Simulation summary

Cd1 O5 Sn2 (Cmcm, no. 63) / GGA-PBE (remark: doubtful) / hole mass (harmonic mean over directions) 1.301 m_e
cubic barium stannate / GGA-PBEsol (remark: doubtful) / computed band gap 0.70 eV [experiment: band gap = 3.1 eV (perovskite)]
β-Ge3N4 (P63/m) / GGA-PBEsol / lowest optical phonon at the zone centre (negative if imaginary) 105.3 cm⁻¹ / mean electronic relative permittivity 5.122 / long-wavelength refractive index (mean over directions) 2.263 / birefringence (extraordinary less ordinary index) 0.028 [experiment: Ge3N4 (Fd-3m): refractive index = 2.4 (Brillouin scattering combined with laser ultrasonics)]
cubic perovskite barium zirconate, biaxial ε∥ = +4.5%, (001) plane / AM05 / volume 15.8 Å³ per atom [experiment: unstrained BaZrO3 (Pm-3m): volume = 14.73 Å³/atom (diffraction)]
Hf1 S1 Se1, atomically thin sheet / GGA-PBE / lowest optical phonon at the zone centre (negative if imaginary) 104.3 cm⁻¹
rutile GeO2 (P42/mnm), -1.6% uniaxial strain along [100] / GGA-PBE / mean electron effective mass 0.21 electron masses
Ge1 Si3 (P2/m, no. 10), -0.5% strain applied along the [100] axis / PET-OMAD-S (machine-learned potential) / volume 20.5 Å³ per atom
Cu1 Li1 Sb1 (P63mc, no. 186) / PW91 / volume 18.3 Å³ per atom
rock-salt TiC (Fm-3m), -1% uniaxial strain along [001] / GGA-PBEsol / lowest optical phonon at the zone centre (negative if imaginary) 536.5 cm⁻¹
Ba1 O6 Sr1 Zr2 (Pmm2, no. 25), biaxial ε∥ = +0.75%, (001) plane / MACE-MPA-0 (machine-learned potential) / energy relative to the unstrained cell 1.614 meV/atom / mean in-plane stress, positive in tension 2.259 GPa
D022 titanium trialuminide (I4/mmm, no. 139) / GGA-PBE / lowest optical phonon at the zone centre (negative if imaginary) 194.9 cm⁻¹
Li4Co3AlO8 (R-3m) / PBE+U / lattice constant a 5.650 Å / lattice constant c 14.21 Å
Al1 Ir1 Ru1 Ti1 (P4mm, no. 99), +3% strain applied along the [001] axis / GGA-PBEsol / volume 14.0 Å³ per atom
TiWRu2 (P4/mmm) / GGA-PBE / density of states within about 0.2 eV of the Fermi level 0.684 states/eV per atom / mean Fermi velocity 4.761 10⁵ m/s
Ga5Al3S8 (P3m1), on the lattice of Ga5Al3Se8 / PBE+D3(BJ) / hole mass (harmonic mean over directions) 1.201 m_e
Co3PdMn2 (P3m1), +2.25% shear strain between [0001] and [11-20] / GGA-PBEsol / density of states within about 0.2 eV of the Fermi level 1.281 states/eV per atom / spin polarisation near the Fermi level -34.47 % / largest spin moment on one atom 1.719 μB / energy relative to the unstrained cell 1.634 meV/atom / shear stress 2.084 GPa
InAlPSb (P3m1), -2% biaxial strain in the (11-20) plane / PET-MAD-S 1.6 (machine-learned potential) / energy relative to the unstrained cell 7.197 meV/atom / mean in-plane stress, positive in tension -2.147 GPa
C3 Mo2 Nb2 Ta2 (C2/m, no. 12), biaxial ε∥ = +3%, (001) plane / GGA-PBEsol / volume 13.8 Å³ per atom
lithium oxide (Pn-3m, no. 224) / HSE / computed band gap 4.12 eV [experiment: Li2O (Fm-3m): optical gap = 6.6 eV (optical absorption)]
1T-hafnium diselenide, -0.8% strain applied along the [11-20] axis / PET-MAD-S 1.6+D3(BJ) (machine-learned potential) / lowest optical phonon at the zone centre (negative if imaginary) 111.7 cm⁻¹
O3 Ti1 V1 (Pm-3m, no. 221), under 4 GPa pressure / PBE+rVV10L / density of states within about 0.2 eV of the Fermi level 0.687 states/eV per atom / spin polarisation near the Fermi level 99.21 % / largest spin moment on one atom 2.701 μB
LaYAl2O6 (R32), -1% uniaxial strain along [0001] / PET-MAD-S 1.6 (machine-learned potential) / volume 10.5 Å³ per atom
Co (Fm-3m), spins alternating (001) planes / GGA-PBE / density 9.536 g/cm³ / mean distance to the nearest neighbour 2.439 Å [experiment: Co (fcc, Fm-3m): density = 8.8 g/cm³ (298 K)]
In1 O7 Sc1 Si2 (C2, no. 5) / GGA-PBEsol / volume 11.8 Å³ per atom
C4 Hf3 Nb3 (P3m1, no. 156) / GGA-PBEsol / volume 13.8 Å³ per atom
KPtIn (F-43m) / PW91 / density of states within about 0.2 eV of the Fermi level 0.471 states/eV per atom / mean Fermi velocity 4.544 10⁵ m/s
O8 V3 Zr1 (C2/m, no. 12), -3% strain applied along the [010] axis / GGA-PBEsol / net magnetic moment 0.25 μB per atom
Ge1 Si1 Sn1 (Cm, no. 8) / DFT-LDA / formation energy 0.07 eV per atom
Ti3VO8 (Cm), -3% biaxial strain in the (001) plane / r²SCAN / largest spin moment on one atom 0.953 μB / energy relative to the unstrained cell 23.92 meV/atom / mean in-plane stress, positive in tension -10.31 GPa
Al1 Co6 Ta1 (P-6m2, no. 187) / r²SCAN / net magnetic moment 0.81 μB per atom
CuZr (Cm) / GGA-PBE / lattice constant a 6.537 Å / lattice constant b 8.280 Å / lattice constant c 5.367 Å / density 7.302 g/cm³ / mean distance to the nearest neighbour 2.651 Å / β of the conventional cell 104.2 ° [experiment: CuZr (amorphous): density = 7.3 g/cm³ (melt-spun metallic glass ribbon)]
V1 W1 (Cmmm, no. 65), biaxial ε∥ = -1.5%, (001) plane / GGA-PBEsol / computed band gap 0.00 eV